With DFT-LDA, we obtain for an ultrathin sheet of VHfS4 (space group P2/m, #10) (1 layer) a DOS near EF (about ±0.2 eV) of 0.601 states/eV per atom, a spin polarization P close to the Fermi level of 19.28 % and a largest single-site spin moment (m_max) of 0.305 Bohr magnetons.
Calculations on the (111) surface plane of L12 AuCu3 (8.6 Å film) with SCAN yield a work function of 5.02 eV.
With hybrid DFT (HSE06), we obtain for the (010) surface plane of SnSiO4 (space group Cmmm, #65) (12.9 Å film) a calculated band gap Eg of 3.07 eV.
With r2SCAN+rVV10, we obtain for the (10-10) surface plane of tungsten mononitride (space group P63mc, #186) (7.5 Å film) a calculated band gap Eg of 0.00 eV.
With Stillinger-Weber (force field), we obtain for Hg8SeSTe6 (space group Amm2) a transverse elastic wave velocity in the polycrystal of 1.390 km/s and an elastic Debye temperature θD of 146.8 K.
With PBE+D2, we obtain for 3C-carborundum a calculated band gap Eg of 1.37 eV. Experimentally, it has a band gap of 2.23 eV (3C, 298 K, indirect).
With DFT (r2SCAN), we obtain for the (11-20) surface of SbTiO3 (space group R3m) (5.6 Å film) an ionisation energy of 3.92 eV.
With PBEsol+D3(BJ), we obtain for the (11-20) surface of MgZn3O4 (space group P3m1) (4.9 Å film) a calculated minimum direct band gap of 2.005 eV. As measured, MgZn3O4 (alloy, P63mc) has a band gap of 3.83 eV (film, optical absorption).
With MS2, we obtain for the (010) surface plane of CsRbSiBrI5 (space group Imm2, #44) (7.9 Å film) an ionisation energy of 5.87 eV.
Calculations on the (110) surface plane of Fe3Ni2 (space group C2/m, #12) (7.5 Å film) with DFT (PBEsol) yield a mean NN distance of 2.331 Å, a film thickness t from the outermost nuclear positions of 6.664 Å and a shortest nearest-neighbor distance of 2.278 Å.
With PET-OMat-S (machine-learned potential), we obtain for the (10-10) surface plane of δ′-niobium mononitride (space group P63/mmc, #194) (10.2 Å film) a surface energy γ of 1.77 J/m2.
Calculations on a neutral Pb vacancy (site 1 of 3) in MgPb3O4 (space group P4mm) (32-atom cell) with hybrid DFT (HSE06) yield a calculated largest spacing between adjacent energy levels near the Fermi level of 2.271 eV and a calculated occupied-unoccupied gap of 0.000 eV.